Simulation summary

* (110) Heusler MnFe2Si surface, 7.7 Å film: DFT-LDA total magnetic moment per atom 0.51 μB/atom
* GaAlO3 (No. 4), nitrogen dopant on an oxygen site (next to 1 Al and 2 Ga), 16.7% N: HSE06@PBE (remark: doubtful) calculated largest gap near EF 2.672 eV; vs experiment: GaAlO3 (alloy, R-3c): band gap = 6.45 eV (film, XPS energy-loss onset)
* TiNbGe4 (No. 22), neutral interstitial oxygen atom, 36-atom cell: r²SCAN greatest distance moved by any host atom 0.369 angstrom
* collapsed tetragonal CaFe2As2 (I4/mmm): DFT-LDA E_f -0.58 eV per atom